{"compound": "ScOI", "space_group": "#12", "system": "-2% (100) biaxial strain", "method": "r2SCAN+D3(BJ)", "orientationally averaged effective hole mass (harmonic average) [m0]": 0.668, "strain energy per atom [meV atom⁻¹]": 9.285, "average in-plane stress (tensile positive) [GPa]": -3.460}
{"compound": "C4H12I2CuN20", "space_group": "P4nc", "method": "rVV10", "formation energy from the elements [eV atom⁻¹]": 0.03}
{"compound": "intermetallic Mn3Co4Ga", "space_group": "#65", "method": "DFT-r2SCAN", "V/N [Å^3/atom]": 11.5}
{"compound": "titanium yttrium nitride (Ti6Y2N)", "space_group": "#164", "system": "pressure: 1.5 GPa", "method": "mTASK", "density of states within about 0.2 eV of the Fermi energy [states/eV per atom]": 0.814}
{"compound": "zirconium titanium germanide (Zr2Ti3Ge4)", "space_group": "#14", "method": "OFR2", "density of states within about 0.4 eV of the Fermi energy [states/eV per atom]": 0.619}
{"compound": "Ti8Si2C3N", "space_group": "#8", "method": "DFT-r2SCAN", "density of states within about 0.4 eV of the Fermi energy [states/eV per atom]": 0.441}
{"compound": "Cr", "space_group": "Im-3m", "lab value": "volume 11.99 Å³/atom (diffraction)", "method": "DFT-HSE06", "V/N [Å^3/atom]": 11.1}
{"compound": "gold zinc arsenide (AuZnAs)", "space_group": "#215", "method": "MACE-MPA-0 (machine-learned potential)", "V/N [Å^3/atom]": 20.2}